## Pb$_2$HfZrO$_6$ [#160], (11$\bar{2}$0) plane strained biaxially by +2.4%
DFT (PBE) results
unit cell dimension a: 5.988 Å
lattice constant c: 15.08 Å
crystal density: 8.476 g/cc
average nearest-neighbour interatomic distance: 2.127 Å
distance from zirconium to the closest atom in its first coordination shell: 2.051 Å
first-shell Zr bond distance (max.): 2.292 Å

## KScSn$_2$O$_6$ [#25], (010) plane strained biaxially by +0.75%
PET-OMat-S (machine-learned potential) results
volume per atom: 14.2 Å³ per atom

## 4H-zinc(II) sulfide, initial space group P63mc, form 2
r2SCAN meta-GGA results
energy per atom referenced to form 1 in space group P63mc: 0.87 meV atom⁻¹

## Y2InGaO6 [P-6m2], -1% uniaxial strain along [11-20]
DFT (PBEsol) results
m$_e$*: 0.37 m₀

## Li$_6$Cl$_5$I [#65]
PET-OMAD-S (machine-learned potential) results
ΔE$_f$: -1.74 eV per atom

## HfSn$_3$S$_8$ [#12]
r2SCAN+D3(BJ) results
hole effective mass m$_h$* harmonically averaged over directions: 0.760 m₀

## CsLiZnF4 [P4/mmm], at 8 GPa
HSE06@PBE results
calculated energy band gap: 6.44 eV

## Pd$_2$AuNiGe$_2$ [#187]
MACE-MPA-0 (machine-learned potential) results
volume per atom: 15.3 Å³ per atom

## β-trilithium antimonide
SCAN results
remark: doubtful: the result may have an error that comes from the set-up or the analysis
bulk modulus B: 29 GPa

## LuZr [Cm]
DFT (PBEsol) results
unit cell dimension a: 11.93 Å
length of lattice vector b: 3.294 Å
lattice constant c: 11.48 Å
crystal density: 8.982 g/cc
average nearest-neighbour interatomic distance: 3.155 Å
angle β between the conventional lattice vectors a and c: 119.2 deg

## titanium(III) nitride
r2SCAN meta-GGA results
D(E) averaged from about 0.2 eV below to about 0.2 eV above E$_F$: 0.411 states/eV per atom
average Fermi velocity: 7.256 10⁵ m/s

## rock-salt PbSe [Fm-3m], +1% biaxial strain in the (111) plane, other dimensions held
DFT-LDA results
E$_{strain}$: 1.961 meV atom⁻¹
average in-plane normal stress (+ tensile, − compressive): 1.230 GPa

## La$_2$FeAlO$_6$ [#225]
DFT (PBEsol) results
crystal density: 7.078 g/cc

## SnSiO$_4$ [#187]
HSE06@PBE results
calculated E$_g$ (direct): 4.701 eV

## LaBiAl2O6 [Imm2]
MACE-MPA-0 (machine-learned potential) results
volume per atom: 11.3 Å³ per atom

## Mg3Zn2O5 [R-3m]
r2SCAN+rVV10 results
hole effective mass m$_h$* harmonically averaged over directions: 1.219 m₀

## monoclinic dirubidium molybdate, +2% uniaxial deformation along [100]
DFT (PBE) results
first-shell O bond distance (max.): 1.787 Å
average strain perpendicular to the loading direction: -0.594 %

## SnCdSe2 [P3m1]
TASK results
calculated E$_g$ (direct): 2.255 eV

## beta-quartz germanium oxide [#180]
DFT (PBE) results
calculated energy band gap: 2.99 eV
experimental value: GeO2 (rutile, P42/mnm): band gap 4.68 eV (10 K, optical absorption)

## WNi$_2$Al [#225], at p = 8 GPa
PET-OMAD-S (machine-learned potential) results
volume per atom: 12.1 Å³ per atom

## SnSi$_3$C$_4$ [#215], -0.8% uniaxial deformation along [111]
r2SCAN meta-GGA results
volume per atom: 11.5 Å³ per atom

## ReSSe [#160]
RPBE results
remark: doubtful: it includes the strain energy of another functional's geometry
ΔE$_f$: -0.06 eV per atom

## TlCuSnN$_2$ [#115]
PET-OMat-S (machine-learned potential) results
lowest optical phonon frequency at Γ (imaginary shown as negative): -63.41 cm-1

## Bi2Sb2SeTe2S3, sheet
DFT (PBE) results
conduction band minimum below the vacuum level: 4.94 eV

## indium gallium zinc oxide [#160], -3.6% strain along [0001], no Poisson relaxation
DFT (PBEsol) results
calculated E$_g$ (direct): 1.344 eV
experimental value: unstrained InGaZnO4 (R-3m): band gap 3.5 eV (single crystal)

## yttrium(III) fluoride [#221], R32 starting configuration
PET-OMat-S (machine-learned potential) results
relative total energy (Pm$\bar{3}$m phase taken as zero): -0.31 meV atom⁻¹

## Sn$_2$SSe [#38], at p = 1 GPa
RPBE results
calculated E$_g$ (direct): 0.462 eV

## RhFe$_4$ [#166]
DFT (PBEsol) results
remark: doubtful
D(E) averaged from about 0.2 eV below to about 0.2 eV above E$_F$: 1.219 states/eV per atom
spin polarization P close to the Fermi level: -11.01 %

## MgPbGe$_2$N$_4$ [#8], at p = 8 GPa
rev-vdW-DF2 results
remark: doubtful
hole effective mass m$_h$* harmonically averaged over directions: 0.909 m₀

## ZrTi$_3$O$_8$ [#1]
LDA+U results
remark: doubtful
hole effective mass m$_h$* harmonically averaged over directions: 1.643 m₀

## MgSnAs$_2$ [#160], -1.5% uniaxial deformation along [0001]
DFT (PBE) results
remark: doubtful
D(E) averaged from about 0.2 eV below to about 0.2 eV above E$_F$: 0.060 states/eV per atom

## LuHf2Zr [Pmm2]
PET-OMat-S (machine-learned potential) results
remark: without LO-TO splitting
highest phonon wavenumber at q = 0 (without LO–TO splitting): 153 cm-1